When Bi2O3 (P21/c) is measured, the formation enthalpy is -574 kJ/mol, or -1.19 eV/atom (monoclinic, 298 K). When alpha-bismuth(III) oxide is calculated with r²SCAN, corrected for spin-orbit coupling, the energy of formation is -1.11 eV per atom.
When MnGeAs2 [I-42d] is calculated with r²SCAN+D4, the lattice constant a is 5.801 Å and the lattice constant c is 11.010 Å.
We ran r²SCAN+D3 on La$_3$S$_4$ [I-43d] and found that its elastic constant C33 is 124 GPa, its elastic constant C44 is 32.1 GPa and its elastic constant C66 is 32.1 GPa.
When K2PdSe10 [Pbam] is calculated with r²SCAN0, the calculated least direct gap is 2.65 eV.
We ran vdW-DF3-opt2 on CeCu2Si2 [I4/mmm] (remark: in its own antiferromagnetic order) and found that its net moment is 0.00 μB per atom.
When CuCrO2 (R-3m) is measured, the highest zone-centre phonon is 703 cm⁻¹ (3-layer polytype, powder, Raman). We ran BLYP on CuCrO2 [R-3m] (remark: without LO-TO splitting) and found that its top optical phonon is 634 cm⁻¹.
Measurements on Cr2O3 (R-3c) find an electronic permittivity of 6.5 (from n squared). We ran revPBE+D3 on Cr2O3 [R-3c] and found that its electronic permittivity is 9.67.
Experimentally, Bi12GeO20 (I23) has a bulk modulus of 63.3 GPa. We ran LDA on Bi$_{12}$GeO$_{20}$ [I23] and found that its bulk modulus is 70 GPa.
When Ba3NiSb2O9 [P63mc] is calculated with HSE06, the spin moment of Ni is 1.70 μB.
When rutile osmium dioxide is calculated with PBE0, the calculated least direct gap is 1.31 eV.
We ran HSEsol on LiCaAlF$_6$ (lithium calcium aluminum fluoride) [P-31c] and found that its bulk modulus is 74 GPa.
We ran HSE06+D3 on dwornikite (NiSO$_4$·H$_2$O) (remark: D3 may have made this false) and found that its energy of formation is -1.42 eV per atom.
We ran vdW-DF3-opt2 on Bi$_2$WO$_6$ (bismuth tungstate) [Pca2$_1$] and found that its calculated band gap is 2.07 eV.
When LiN$_3$ (lithium azide) [C2/m] is calculated with HSE06+D3, the elastic constant C33 is 156 GPa, the elastic constant C44 is 5.0 GPa and the elastic constant C66 is 21.9 GPa.
As measured, SmBiW2O9 (Pnma) has a volume of 14.09 Å³/atom (293 K, diffraction). When SmBiW$_2$O$_9$ [Pnma] is calculated with HSE06+D3, the volume is 13.8 Å³ per atom.
In experiments on FeGe (P213), the band gap is 0 eV (a metal, no gap). We ran BEEF-vdW on B20 iron germanide [P2$_1$3] and found that its calculated band gap is 0.00 eV.
In experiments on Li3N (P6/mmm), the volume is 11.36 Å³/atom (diffraction). When Li$_3$N (lithium nitride) [P6/mmm] is calculated with AM05, the volume is 10.9 Å³ per atom.
We ran BEEF-vdW on scheelite-type strontium molybdate and found that its calculated band gap is 3.73 eV.
Measurements on Ca(OH)2 (P-3m1) find a formation enthalpy of -235.5 kcal/mol (CdI2 type, 298 K). When portlandite (slaked lime) is calculated with PBE, the energy of formation is -1.89 eV per atom.
We ran vdW-DF2 on α-anhydrous borax and found that its calculated least direct gap is 4.28 eV.
In the lab, ZnSb2O6 (P42/mnm) shows a volume of 11.19 Å³/atom (diffraction). We ran HSE06 on ZnSb$_2$O$_6$ (zinc antimonate) [P4$_2$/mnm] and found that its volume is 11.3 Å³ per atom.
We ran revPBE+D3 on Na2Mg(CO3)2 [R-3] and found that its elastic constant C33 is 96.1 GPa, its elastic constant C44 is 22.3 GPa and its elastic constant C66 is 64.1 GPa.
In experiments on Ca2Fe2O5 (Pnma), the ordered moment is 4.5 μB (for Fe, 4.2 K). When Ca2Fe2O5 [Pnma] is calculated with PBE+U, the spin moment of Fe is 3.79 μB.
We ran G₀W₀@HSE06 on orthorhombic cesium lead bromide (r2SCAN+rVV10 optimized structure) and found that its calculated band gap is 3.79 eV.
Measurements on ZnAl2O4 (Fd-3m) find a formation enthalpy of -2067 kJ/mol (cubic). When ZnAl2O4 spinel [Fd-3m] is calculated with BLYP, the energy of formation is -2.76 eV per atom.
As measured, CoSi2 (Fm-3m) has a Debye temperature of 510 K. We ran BLYP on CaF2-type cobalt disilicide and found that its longitudinal speed of sound is 6.87 km/s, its transverse speed of sound is 3.46 km/s and its Debye temperature is 482 K.
Experimentally, CsCl (Pm-3m) has a refractive index of 1.6418 (at 589 nm). We ran B3LYP on B2 cesium chloride (remark: of the electrons alone, at long wavelengths) and found that its refractive index is 1.59 and its birefringence is 0.000.
When EuPO4 [P21/c] is calculated with optB88-vdW, the net moment is 1.00 μB per atom.
When rocksalt strontium selenide [Fm-3m] is calculated with BLYP, the isotropic shear modulus is 25.8 GPa, the isotropic Young's modulus is 63.1 GPa, the isotropic Poisson's ratio is 0.222, the elastic constant C11 is 81.9 GPa, the elastic constant C12 is 15.8 GPa and the elastic constant C13 is 15.8 GPa.
When jamesonite Pb$_4$FeSb$_6$S$_{14}$ is calculated with PBE+U (remark: it relaxed far from the starting structure), the elastic constant C33 is 34.2 GPa, the elastic constant C44 is 15.9 GPa and the elastic constant C66 is 7.3 GPa.
When KClO4 (Pnma) is measured, the band gap is 6.0 eV (approximate value). When KClO$_4$ (potassium perchlorate) [Pnma] is calculated with r²SCANh, the calculated least direct gap is 7.90 eV.
Experiment gives Be2B (Fm-3m) a shear modulus of 130 GPa (ceramic, contains BeO and BeB2 impurities, some porosity). When antifluorite diberyllium boride [Fm-3m] is calculated with optB88-vdW, the isotropic shear modulus is 114 GPa, the isotropic Young's modulus is 272 GPa, the isotropic Poisson's ratio is 0.191, the elastic constant C11 is 262 GPa, the elastic constant C12 is 88.9 GPa and the elastic constant C13 is 88.9 GPa.